Calculated properties

Compound	Symmetry	Case	Functional	Remark	Result	measured
Ba₂HFI₂	P4̄m2	-	PBEsol	-	lowest optical phonon at the zone centre (negative if imaginary) 65.16 cm⁻¹; mean electronic relative permittivity 4.382; long-wavelength refractive index (mean over directions) 2.093; birefringence (extraordinary less ordinary index) -0.003	-
In3AlNP3	Cm	+1.8% shear strain between [001] and [010]	LDA	-	calculated band gap 0.0 eV	-
Sc₃Y₂GaN₆	P3m1	-	PBEsol	doubtful: two programs disagree under PBEsol	lowest optical phonon at the zone centre (negative if imaginary) -77.55 cm⁻¹	-
Y4SeS5	Cm	-	r2SCAN	-	static dielectric constant 15	-
CoGe2	Cmce	-0.75% biaxial strain in the (001) plane	PET-OMat-S (machine-learned potential)	-	energy relative to the unstrained cell 1.090 meV/atom; mean in-plane stress, positive in tension -1.629 GPa	-
TiNiGe	P4/nmm	-	HSE06	-	calculated band gap 0.0 eV	-
HfZrPtS₆	P3m1	-	HSE06+D3(BJ)	without LO-TO splitting	highest zone-center phonon 377 cm⁻¹	-
MoRu₅Si₄	P4/mmm	-	r2SCAN+SOC	doubtful: it includes the strain energy of another functional's geometry	formation energy -0.5 eV per atom	-
CO2	C2	-2% biaxial strain in the (001) plane	r2SCAN+D3(BJ)	-	calculated band gap 8.7 eV	-
LaCoNiAs₂	I4̄m2	-	HSE06	-	magnetic moment 0.4 μB per atom	-
S	P3221	-	PET-OMat-S+D3(BJ) (machine-learned potential)	doubtful: it relaxed to a cell whose proportions differ from the given one's by over 8%	volume 23 Å³ per atom	S (Fddd): volume = 25.32 Å³/atom (diffraction)
InBi	P4₂/mnm	-	M06-2X	doubtful: the run may have ended in a false, metastable or unconverged electronic or spin state	calculated band gap 1.1 eV	-